Calculated properties

AM05 run on ZrTaCo4 in F-43m, Ir substituting for Co, 1 in 16 (remark: doubtful: it includes the strain energy of another functional's geometry) finished: substitution energy E_sub = -0.46 eV
v2-sregTM run on δ-Ni₂Al₃ in P-3m1, #164, chromium substitutional on nickel (Cr_Ni), substitution level 1/12 finished: near-Fermi-level density of states (DOS, window half-width ≈ 0.4 eV) = 0.326 states/eV per atom, DOS spin polarization near E_F = -1.72 %, total spin moment per cell = 3.251 μB, maximum spin magnetic moment on a single atom = 2.793 μB
HSEsol run on SnZr₈, (110) thin film, parent-cubic {100} orientation, thickness of about 14 Å, with replacement of the outermost zirconium by titanium (remark: doubtful) finished: vacuum work function = 3.62 eV
PBEsol run on Ga₈Pt₅NiSr₂ in Imma, #74, long dopant–dopant distance finished: near-Fermi-level density of states (DOS, window half-width ≈ 0.4 eV) = 0.442 states/eV per atom, pairwise interaction energy ΔE_int (positive = repulsive) = -0.026 eV
r2SCAN run on NiTi2O5 in Cmcm, neutral O vacancy (next to 2 Ni and 2 Ti), 48-atom cell finished: average nearest-neighbor outward relaxation at the defect site = 0.050 Å, largest displacement magnitude among host-lattice atoms = 0.215 Å
r2SCAN run on SnBe₂SiSb₄ in I-4, #82 finished: formation enthalpy = 0.02 eV/atom
r2SCAN run on AlFe₅Si₄ in P4/mmm, #123, (101) surface, thickness t = 5.4 Å finished: magnetization M = 0.60 μB/atom
r2SCAN+D3(BJ) run on CaS₂C₂O₆F₆ in R-3, #148, two-dimensional crystal, 2L finished: electron affinity (EA) = 0.94 eV
HISS run on LiSb₃O₄Cl₂ in Amm2, #38, (110) surface, thickness t = 5.6 Å (remark: doubtful: the cell's symmetry or starting geometry may have kept it from a lower structure) finished: VBM depth below vacuum = 6.17 eV
HSE06 run on Al₃Ga₃ScN₇ in Cm, #8, zinc substitutional on aluminum (Zn_Al) (site 2 of 3), substitution level 1/9 finished: calculated largest gap near E_F = 2.565 eV, calculated energy gap between occupied and unoccupied states = 1.285 eV, total spin moment per cell = 1 μB, maximum spin magnetic moment on a single atom = 0.582 μB
HSE06 run on Zr₃Hf₂N₄ in P-3m1, #164, (10-10) surface, thickness t = 5.6 Å finished: near-Fermi-level density of states (DOS, window half-width ≈ 0.2 eV) = 0.575 states/eV per atom
HSE06 run on Ni₂ZrSi₂ in I4/mmm, #139, (100) surface, thickness t = 7.5 Å finished: near-Fermi-level density of states (DOS, window half-width ≈ 0.2 eV) = 0.538 states/eV per atom
HSE06 run on LuYSb₂O₈ in C2, #5 finished: compression modulus = 159 GPa
r2SCAN run on Zn₄CdSe₄Te in Imm2, #44, (010) surface, thickness t = 4.1 Å finished: E_surf = 0.31 J m⁻²
HSE06 run on Au₂Pt₃Cr₃ in Cmmm, #65 (remark: not the ground state) finished: calculated VBM–CBM gap = 0.00 eV
PBEsol run on Rh₂Ir, (001) thin film, roughly 11 Å in thickness, outermost Ir sites occupied by Ni finished: near-Fermi-level density of states (DOS, window half-width ≈ 0.2 eV) = 1.490 states/eV per atom
PBEsol run on Ba2MgIrO6 in Fm-3m, Li substituting for Mg, 1 in 4 (remark: not the ground state; doubtful: the cells may be in different spin or electronic states, so their differences needn't come from the stated change) finished: total spin moment per cell = 4.986 μB
LDA run on SnCdAg₂Se₄ in Pm, #6, zinc substitutional on cadmium (Zn_Cd), substitution level 1/4 (remark: doubtful: it includes the strain energy of another functional's geometry) finished: substitution energy E_sub = -0.41 eV
HSE06 run on OsK₂O₂Cl₄ in I4/mmm, #139, (101) surface, thickness t = 10.8 Å (remark: doubtful: the cells may differ in a second way, such as a distortion that only some of them made, so their differences needn't come from the stated change) finished: calculated VBM–CBM gap = 3.36 eV
HISS+SOC run on AgLa₂P₂O in C2/m, #12, (110) surface, thickness t = 12.1 Å finished: calculated VBM–CBM gap = 1.33 eV
HSE06 run on Cd₂MgS₃ in Cm, #8, neutral sulfur vacancy (V_S) (site 1 of 6), 36-atom simulation cell finished: calculated largest gap near E_F = 2.467 eV, calculated energy gap between occupied and unoccupied states = 2.467 eV
HSE06 run on Pd₃Pt in I4/mmm, #139, neutral hydrogen interstitial (Hᵢ), 32-atom cell, Pd-rich growth conditions (remark: doubtful: it includes the strain energy of another functional's geometry) finished: ΔE_f = -0.19 eV
PBEsol run on IrTiSi in P31m, #157, neutral titanium on the iridium site (Ti_Ir), relative to the pure elements, supercell of 27 atoms finished: ΔE_f = 0.89 eV
r2SCAN+D3(BJ) run on Bi₂Se₃ in P-3m1, #164 finished: mean atomic volume = 29.5 Å³/atom [measured: Bi2Se3 (R-3m): volume 28.38 Å³/atom (diffraction)]
r2SCAN+rVV10+SOC run on ZrTi2VSi8 in Amm2, neutral Si vacancy (next to 8 Si, 2 Ti, 1 V and 1 Zr), 36-atom cell, from the pure elements (remark: doubtful: it includes the strain energy of another functional's geometry) finished: ΔE_f = 0.87 eV
r2SCAN run on Ga₈N₇P in Cm, #8, neutral gallium vacancy (V_Ga) (site 3 of 6), 32-atom simulation cell finished: average nearest-neighbor outward relaxation at the defect site = -0.624 Å, largest displacement magnitude among host-lattice atoms = 1.872 Å
PBEsol run on chalcopyrite-type CuPN₂, platinum substitutional on copper (Pt_Cu), substitution level 1/8 finished: substitution energy E_sub = 2.72 eV
HSE06 run on TiZr₂HfSi₄O₁₆ in P-4m2, #115 finished: strong-absorption onset (α = 10 μm⁻¹) = 4.790 eV, 589 nm reflectivity = 10.07 %, real refractive index (589 nm) = 1.930, extinction coefficient at 589 nm = 0.000, real refractive index (193 nm) = 2.089, extinction coefficient at 193 nm = 0.306
HSE06 run on Mo₈W₂Nb in C2/m, #12, (100) surface, thickness t = 11.2 Å finished: vacuum work function = 3.77 eV
PET-OMat-S (machine-learned potential) run on Ni₂Ir₈V in C2/m, #12, (100) surface, thickness t = 13.0 Å finished: E_surf = 2.52 J m⁻²
HISS run on In3Ga2As2Sb3 in R3m, (11-20) surface, 6.6 Å film (remark: doubtful: it includes the strain energy of another functional's geometry) finished: E_surf = 0.59 J m⁻²
HSE06 run on TaNbW4 in P-3m1, (11-20) surface, 4.5 Å film (remark: doubtful: it includes the strain energy of another functional's geometry) finished: E_surf = 3.30 J m⁻²